DFT results

compound & space group & system & method & remark & result & experimental value \\
\hline
Ba2SeH2 & I4/mmm & - & WC & - & mean atomic volume 23 Å3/atom & - \\
hexagonal TlBr$_{2}$I & P6$_{3}$/mmc & - & HISS & - & average electron effective mass 0.73 m_0 & - \\
CuGaSn2O6 & R3 & - & MACE-MPA-0 (machine-learned potential) & - & bulk modulus B$_{0}$ 150 GPa & - \\
monoclinic VNbCaO$_{6}$ & Cm & - & PET-OMat-S+D3(BJ) (machine-learned potential) & - & G$_{VRH}$ 47.74 GPa; Young's modulus (Voigt–Reuss–Hill average) 122.8 GPa; maximum zone-centre vibrational frequency of the computational cell 865.0 1/cm; Voigt-Reuss-Hill Poisson ratio ν$_{VRH}$ 0.285; aggregate compressional wave velocity V$_{P}$ 6.375 km/s; aggregate shear-wave velocity V$_{S}$ 3.493 km/s & - \\
In2AlGaTe4 & I-42m & - & r2SCAN+SOC & - & near-Fermi-level density of states (DOS, window half-width ≈ 0.2 eV) 0.140 states/eV per atom & - \\
P2Se & P21/m & -1.5% biaxial strain in the (001) plane & revM11 & - & theoretical E$_{gap}$ 4.4 eV & - \\
InGaAlBAs4 & I-4 & - & PET-OMAD-S (machine-learned potential) & without LO-TO splitting & maximum zone-center phonon frequency (no LO-TO splitting) 546 1/cm & - \\
triclinic Pb$_{2}$ZnBeSbPAs$_{2}$ & P1 & - & HSE & - & E$_{f}$ 0.0 eV atom⁻¹ & - \\
LiIrSe2 & P-3m1 & - & SevenNet-l3i5 (machine-learned potential) & - & bulk modulus B$_{0}$ 50 GPa & - \\
In3Ga2P4Sb & R3m & +1.6% biaxial strain in the (0001) plane, other dimensions held & r²SCAN & - & avg. NN distance r$_{NN}$ 2.499 Å; shortest Ga–X distance (X in the first shell) 2.380 Å; largest Ga–ligand distance in the first coordination shell 2.519 Å & - \\
trigonal Mg$_{2}$BaP$_{2}$O$_{8}$ & P-3 & - & r²SCAN & - & D$_{calc}$ 3.150 g/cm3; avg. NN distance r$_{NN}$ 1.680 Å; a-axis lattice constant 5.335 Å; c-axis length 8.039 Å; average distance from the Ba site to its 6 nearest neighbors 2.778 Å & - \\
orthorhombic MoLaN$_{3}$ & Pmc2$_{1}$ & uniaxially strained by -0.8% along [010] & DFT-LDA & - & theoretical E$_{g}$ (direct) 1.358 eV & - \\
tetragonal SnCa$_{4}$Te$_{5}$ & I4/mmm & - & MACE-MPA-0 (machine-learned potential) & - & G$_{VRH}$ 23.19 GPa; Young's modulus (Voigt–Reuss–Hill average) 57.22 GPa; stiffness matrix element C11 65.91 GPa; stiffness matrix element C12 28.50 GPa; stiffness matrix element C13 12.84 GPa; stiffness matrix element C33 81.91 GPa & - \\
trigonal Sc$_{5}$LuN$_{6}$ & P-3m1 & - & r²SCAN & - & D$_{calc}$ 5.726 g/cm3; avg. NN distance r$_{NN}$ 2.265 Å; a-axis lattice constant 3.210 Å; c-axis length 15.72 Å; average distance from the Lu site to its 6 nearest neighbors 2.316 Å & - \\
orthorhombic CdCa$_{2}$Se$_{3}$ & Immm & - & DFT-LDA & - & lowest zone-center optical phonon frequency (negative if imaginary) -61.78 1/cm & - \\
tetragonal hafnium(IV) silicate & I-4m2 & - & DD-r2SCANH & - & theoretical E$_{g}$ (direct) 9.025 eV & - \\
orthorhombic CuPt$_{2}$La & Cmmm & - & BEEF-vdW & - & theoretical E$_{gap}$ 0.0 eV & - \\
Cd2Hg2SeS2Te & Pm & - & r²SCAN & - & a-axis lattice constant 7.080 Å; b 4.343 Å; c-axis length 7.491 Å; D$_{calc}$ 6.464 g/cm3; avg. NN distance r$_{NN}$ 2.610 Å; angle between the a and c axes of the conventional cell 90.08 degrees & - \\
pyroxene-type GaBiO$_{3}$ & - & uniaxially strained by +2.4% along [001] & TASK & - & theoretical E$_{g}$ (direct) 3.413 eV & - \\
tetragonal Pd$_{3}$Co & I4/mmm & - & GGA-PBEsol & - & net spin moment 0.7 μB per atom & Pd3Co (alloy, Fm-3m): saturation moment per atom 0.85 μB (magnetic induction) \\
NaLaGeO4 & P4/nmm & on the lattice of NaLaHfO4 & PET-OMat-S (machine-learned potential) & - & lowest zone-center optical phonon frequency (negative if imaginary) -59.21 1/cm & - \\
tetragonal ordered Mg$_{0.5}$Zn$_{0.5}$S & I-42d & uniaxially strained by +2% along [110] & MS1 & - & strain energy E$_{s}$ 1.790 meV/atom; uniaxial stress (tension positive) 1.467 GPa & - \\
tetragonal copper monoxide & P4$_{2}$/mmc & uniaxially strained by +1.2% along [001] & GGA-PBEsol & - & near-Fermi-level density of states (DOS, window half-width ≈ 0.2 eV) 0.553 states/eV per atom; ⟨v$_{F}$⟩ 3.019 10⁵ m/s; direction-averaged Drude plasma frequency 3.688 eV; basal-plane Drude plasma energy ħω_p 3.076 eV; c-axis Drude plasma frequency 4.678 eV; direction-averaged resistivity scaling figure of merit (ρ$_{0λ}$) 11.86 10⁻¹⁶ Ω m² & - \\
rhombohedral InKCl$_{3}$ & R3 & - & GGA-PBEsol & without LO-TO splitting & maximum zone-center phonon frequency (no LO-TO splitting) 248 1/cm & - \\
monoclinic PtSnTi$_{2}$Se$_{8}$ & P2/m & - & vdW-DF & - & E$_{f}$ -0.7 eV atom⁻¹ & - \\
rhombohedral Zn$_{3}$CaSeTe$_{3}$ & R3m & - & HSE & - & theoretical E$_{g}$ (direct) 2.240 eV & - \\
tetragonal GaInZn$_{2}$Sr & I4mm & - & optB88-vdW & - & near-Fermi-level density of states (DOS, window half-width ≈ 0.2 eV) 0.353 states/eV per atom & - \\
chalcopyrite BeGeP$_{2}$ & - & - & DFT-LDA & - & mean atomic volume 17 Å3/atom & - \\
blue gold (In$_{2}$Au) & - & +1% isotropic strain within the (110) plane & MACE-MPA-0 (machine-learned potential) & - & strain energy E$_{s}$ 1.052 meV/atom; average in-plane normal stress (+ tensile, − compressive) 0.668 GPa & - \\
monoclinic Sn$_{2}$Ge$_{3}$C & Cm & - & r²SCAN & without LO-TO splitting & maximum zone-center phonon frequency (no LO-TO splitting) 610 1/cm & - \\
tetragonal Zr$_{2}$CP & P4/mmm & - & GGA-PBEsol & - & bulk modulus B$_{0}$ 179 GPa & - \\
rhombohedral NiSrF$_{6}$ & R-3m & - & HSE & - & a-axis lattice constant 7.180 Å; c-axis length 6.660 Å; D$_{calc}$ 4.361 g/cm3; avg. NN distance r$_{NN}$ 1.877 Å; shortest Ni–X distance (X in the first shell) 1.764 Å; largest Ni–ligand distance in the first coordination shell 1.764 Å & a = 7.074, c = 6.656 Å (diffraction) \\